r2SCAN meta-GGA predicts that triclinic VCr₃S₄ [P-1] has a total magnetic moment per atom of 0.00 μ_B/atom.

r2SCAN meta-GGA gives rhombohedral RhTlTe₂ [R-3m] (no spin) an average volume per atom of 27.0 Å³/atom.

HSE06 hybrid DFT predicts that Sr2Mg2ON2 [R-3m] has a calculated E_gap of 3.18 eV.

r2SCAN meta-GGA gives Ca2LuRuO6 [Pna21] an enthalpy of formation of -2.72 eV per atom.

r2SCAN+U predicts that hexagonal FeSrBO₄ [P6₃] has a maximum on-site magnetic moment of 3.72 μ_B, a saturation magnetic polarisation J_s of 0.00 T and an energy of the lowest non-ferromagnetic order relative to the ferromagnetic state of -12 meV per magnetic atom.

r2SCAN meta-GGA gives trigonal WVNaO₆ [P3] an energy relative to the most stable decomposition products of 39 meV per atom.

In experiments on MnCdTe2 (alloy, F-43m), the band gap is 2.2 eV (293 K, optical absorption edge). r2SCAN+rVV10 gives orthorhombic MnCdTe₂ [Pmc2₁] a calculated min. direct gap of 2.06 eV.

r2SCANh gives trigonal Ac₂SrSeF₆ [P-3m1] a calculated E_gap of 4.72 eV.

r2SCAN meta-GGA gives tetragonal Ga₅IrNi₂Mn₂ [P4/mmm] a calculated density of 9.66 g/cm³, a cohesion energy of 4.01 eV per atom and a density of states at the Fermi energy of 0.41 per eV per atom.

r2SCAN+rVV10 gives hexagonal PuOF₂ [P6₃/mmc] an enthalpy of formation of -3.75 eV per atom.

Experiment gives Cr2O3 (R-3c) a formation enthalpy of -1139.7 kJ/mol (298 K). r2SCAN+U gives monoclinic Cr₂O₃ [C2/c] an enthalpy of formation of -2.25 eV per atom.

r2SCAN+rVV10 gives triclinic Sr₃Fe₂O₉H₄ [P1] a total magnetic moment per atom of 0.00 μ_B/atom.